At the GGA-PBEsol level, sillimanite (Al2SiO5) in Pnma (+1% uniaxial strain along [001]) shows a volume per atom of 10.5 Å^3/atom. As measured, unstrained Al2SiO5 (Pnma) has a volume of 10.38 Å³/atom (298 K, diffraction).

At the rev-vdW-DF2 level, ordered W0.5Mo0.5Te2 in P-3m1, trigonal shows a volume per atom of 25.4 Å^3/atom.

At the PET-OMat-S (machine-learned potential) level, WNb3O8 in Cmmm, orthorhombic ((010) plane strained biaxially by +1%) shows a volume per atom of 12.6 Å^3/atom.

According to r2SCAN meta-GGA, BiSn in I-4m2, tetragonal has a volume per atom of 30.9 Å^3/atom.

At the r2SCAN meta-GGA level, B2NAs in P3m1, trigonal shows a volume per atom of 9.8 Å^3/atom.

At the PBE+U level, Os2GdB2 in Fddd, orthorhombic shows a volume per atom of 14.9 Å^3/atom.

According to PBE+rVV10L, Nb has a volume per atom of 18.2 Å^3/atom. Experimentally, Nb (Im-3m) has a volume of 17.98 Å³/atom (diffraction).

At the SevenNet-0 (machine-learned potential) level, baddeleyite-type TiO2 shows a volume per atom of 9.9 Å^3/atom. Experiment gives it a volume of 8.68 Å³/atom (diffraction).

At the PET-OMat-S (machine-learned potential) level, GaB2Al3N6 in P31m, trigonal shows a volume per atom of 9.1 Å^3/atom.

At the PET-OMat-S (machine-learned potential) level, ordered Si0.5Ge0.5 in P63/mmc, hexagonal (external pressure of 2 GPa) shows a volume per atom of 17.9 Å^3/atom.

At the PET-OMat-S (machine-learned potential) level, Hf6C5N in C2/m shows a volume per atom of 12.4 Å^3/atom.

According to GGA-PBE, Sn2Sr2As3Cl3 in Cm, monoclinic has a volume per atom of 29.3 Å^3/atom.